Computed values

Crystal, Symmetry, Case, Theory, Remark, Result, experiment
InGaTe₂, P4/mmm, P = 1.5 GPa, DFT-r2SCAN, -, cell length a 4.245 angstrom; c 6.024 angstrom; calculated density 6.727 g/cm3; average nearest-neighbour interatomic distance 3.002 angstrom; shortest Ga nearest-neighbour distance 3.002 angstrom; longest center-to-vertex distance in the Ga coordination polyhedron 3.012 angstrom, -
epsilon-indium(II) selenide, -, "ε_[112̄0] = +1.5%, uniaxial", HSE06+D3, -, mean atomic volume 30 Å³ per atom, -
Hf₄Ta₄Se₃S, I4mm, -, optB88-vdW, -, mean density of states in a window of roughly ±0.4 eV centred on EF 0.538 states/eV per atom, -
CrCo₅, P4/mmm, -, DFT-r2SCAN, -, magnetic moment per atom 1.4 μB/atom, -
Sn₇C, Pmm2, "ε_[001] = -0.75%, uniaxial", MS2, -, mean density of states in a window of roughly ±0.2 eV centred on EF 0.180 states/eV per atom, -
Zn₄SeS₂Te, I4̄, -1% (100) biaxial strain, DFT-PBEsol, -, lowest q = 0 optical phonon frequency ν_opt (minus sign if imaginary) 69.48 cm-1; average electronic part of the relative permittivity 7.261; mean long-wavelength refractive index 2.695, -
RhCo7, Fm-3m, -, DFT-r2SCAN, -, mean density of states in a window of roughly ±0.2 eV centred on EF 0.739 states/eV per atom; spin polarisation of the electronic states near the Fermi level -61.92 %; largest local magnetic moment (spin contribution) 2.004 μ_B, -
wurtzite gallium monoarsenide, -, -, DFT-PBEsol, doubtful: two programs disagree under PBEsol, κL along the c axis at 300 K 33.76 W/(m K), GaAs (F-43m): thermal conductivity = 46 W/(m K) (typical value)
AgInGeSe₄, I4̄, "+1.5% strain along [001], no Poisson relaxation", DFT-HSE06, without LO-TO splitting, top zone-centre optical mode 278 cm-1, -
K2NbBiO6, Fm-3m, -, QSGW, -, computed smallest valence-to-conduction band gap at the same k-point 2.915 eV, -
Hg4CdSe2Te3, Imm2, -0.5% biaxial strain in the (010) plane, Stillinger-Weber (force field), -, E_strain 0.356 meV per atom; average in-plane stress (σxx + σyy)/2 (tensile > 0) -0.360 GPa, -
cadmium(II) telluride, -, "ε_[001] = +1%, uniaxial", DFT-PBEsol, -, "lowest q = 0 optical phonon frequency ν_opt (minus sign if imaginary) 140.8 cm-1; direction-averaged lattice contribution to the thermal conductivity at 300 K 6.798 W/(m K); κph(300 K) perpendicular to the c axis 6.733 W/(m K); κL along the c axis at 300 K 6.926 W/(m K); κl,avg (300 K, no isotope scattering) 6.968 W/(m K)", "unstrained CdTe (F-43m): thermal conductivity = 6.2 W/(m K), thermal conductivity = 7.5 W/(m K) (300 K); unstrained CdTe (cubic, F-43m): thermal conductivity = 6.3 W/(m K) (300 K)"